Computed values

| crystal | space group | system | functional | result | experiment |
|---|---|---|---|---|---|
| monoclinic Mo4S3Se4Te | Cm | uniaxial strain ε = +1% along [100] | PBE+D3(BJ) | average volume per atom 20 Å3/atom | - |
| Li2FeCuO4 | I-4m2 | -0.5% uniaxial strain along [001] | DFT-PBEsol | density of states within about 0.2 eV of the Fermi energy 0.559 states/eV per atom; degree of spin polarisation around E_F -25.49 %; max. atomic spin moment m_s 2.793 μ_B; E(ε) − E(0) 0.064 meV atom⁻¹; σ (uniaxial, tension positive) -0.514 GPa | - |
| trigonal C5Si3Ti2 | P3m1 | P = 20 GPa | SevenNet-0 (machine-learned potential) | average volume per atom 11 Å3/atom | - |
| orthorhombic cadmium thioindate | Fmm2 | - | DFT-PBEsol | average volume per atom 25 Å3/atom | CdIn2S4 (Fd-3m): volume = 22.48 Å³/atom (diffraction) |
| Ti5Co11 | P4mm | - | PET-OMat-S (machine-learned potential) | Voigt–Reuss–Hill shear modulus 67.07 GPa; E_VRH 177.3 GPa; elastic tensor component C11 211.9 GPa; elastic tensor component C12 129.5 GPa; elastic tensor component C13 149.4 GPa; elastic tensor component C33 217.9 GPa | - |
| trigonal Ge3Si | P3m1 | +1.5% (0001) biaxial strain | GFN1-xTB (tight binding) | average volume per atom 24 Å3/atom | - |
| tetragonal potassium chlorostannate | P4/mnc | uniaxial strain ε = +3% along [001] | rSCAN | conduction-band effective mass 0.68 m₀ | - |
| cubic LaNaO6Sn2 | Fm-3m | P = 2.5 GPa | DFT-PBE | average volume per atom 13 Å3/atom | - |